Crystal & Space group & System & experimental value & Theory & Result \\
\hline
CsGaI4 & I-4, No. 82 & - & - & DD-r2SCANH with spin-orbit coupling & theoretical band gap 4.39 eV \\
AgGeF5 & I-4 & - & - & an independent-particle absorption spectrum (r2SCAN+rVV10, shifted to HSE06's gap) & electronic permittivity by independent particles 2.27; Abbe number 64.4; spread of the onset of absorption between polarisations 0.73 eV; theoretical height of the onset of absorption above the band gap 0.54 eV \\
AuNaTe & Pnma, No. 62 & - & AuNaTe (P63/mmc): volume 25.54 Å³/atom (diffraction) & r2SCAN+rVV10 & volume 27.4 Å³ per atom \\
Cu2BeTiS4 & P-42m & temperature: 300 & - & Boltzmann equation in PET-MAD, on a structure that the potential relaxed and DFT didn't & mean lattice thermal conductivity at 300 K by the Boltzmann equation in a learned potential 3.86 W/(m K); lattice thermal conductivity in its best direction at 300 K by the Boltzmann equation in a learned potential 4.06 W/(m K); lattice thermal conductivity in its worst direction at 300 K by the Boltzmann equation in a learned potential 3.76 W/(m K); ratio of the best direction's lattice thermal conductivity to the worst's at 300 K by the Boltzmann equation in a learned potential 1.08; mean lattice thermal conductivity with one isotope of each element at 300 K by the Boltzmann equation in a learned potential 3.89 W/(m K); mean width of the phonons, as a share of their frequency, at 300 K by the Boltzmann equation in a learned potential 3.1 % \\
CaF6Zr & P4_2/m, No. 84 & - & - & GGA-PBEsol & formation energy -3.84 eV per atom \\
MgCd2TeO6 & R3 & - & - & HSE & formation energy -1.48 eV per atom \\
Ca2MgN3Ni3 & P4_2/mmc, No. 131 & - & - & r²SCAN & density 4.34 g/cm³; energy above competing phases 25 meV/atom; cohesive energy 4.45 eV/atom; states at Fermi level 0.35 per eV per atom \\
rhombohedral BaO3Ti & - & gap: G0W0, wavelength: 589, thickness: 500 & BaO3Ti (P4mm): band gap 3.2 eV & G0W0 from r2SCAN & theoretical band gap by G0W0 to which the spectrum is moved 4.08 eV \\